First-principles data

- BaMgRb₂Sb₂ (P4̄m2): GGA-PBEsol (remark: doubtful) mean electronic relative permittivity 7.792, long-wavelength refractive index (mean over directions) 2.792
- Sr4ZnCdP2As2 (Pm): r2SCAN+D3(BJ) (remark: doubtful) mean electronic relative permittivity 8.555, long-wavelength refractive index (mean over directions) 2.925
- CaSnN2 (I-42d): GGA-PBEsol (remark: doubtful) mean electronic relative permittivity 6.385, long-wavelength refractive index (mean over directions) 2.527
- HfO₅Sc₂ (C2/c): r2SCAN+D3(BJ)-ATM mean electronic relative permittivity 4.259, long-wavelength refractive index (mean over directions) 2.064
- BiNbO₄ (Cmc2₁): r2SCAN+D3(BJ) mean electronic relative permittivity 5.902, long-wavelength refractive index (mean over directions) 2.429
- ordered AgAlSe₁.₅Te₀.₅ (C2): AK13 mean electronic relative permittivity 5.639, long-wavelength refractive index (mean over directions) 2.375
- Al₂BGaP₄ (R3m), +2.4% (0001) biaxial strain: GGA-PBEsol (remark: doubtful) mean electronic relative permittivity 9.926, long-wavelength refractive index (mean over directions) 3.151
- rutile GeO₂ (P4₂/mnm), applied [001]–[100] shear of +5.4%: DFT-LDA mean electronic relative permittivity 4.330, long-wavelength refractive index (mean over directions) 2.081 [experiment: unstrained GeO2 (P42/mnm): electronic permittivity = 4.4 (along c); unstrained GeO2 (tetragonal, rutile, P42/mnm): refractive index = 2.05]
- NaBaAgSnTe2S2 (C2): r²SCAN mean electronic relative permittivity 6.092, long-wavelength refractive index (mean over directions) 2.468
- MgGaAlSe2Te2 (P1): r²SCAN mean electronic relative permittivity 6.230, long-wavelength refractive index (mean over directions) 2.496
- Cs₂F₆RbRh (R3̄): DFT-LDA mean electronic relative permittivity 2.674, long-wavelength refractive index (mean over directions) 1.635, birefringence (extraordinary less ordinary index) 0.000
- ordered InPSTe₂.₅Se₀.₅ (P1), ε_[010] = +1%, uniaxial: GGA-PBEsol (remark: doubtful) mean electronic relative permittivity 12.29, long-wavelength refractive index (mean over directions) 3.505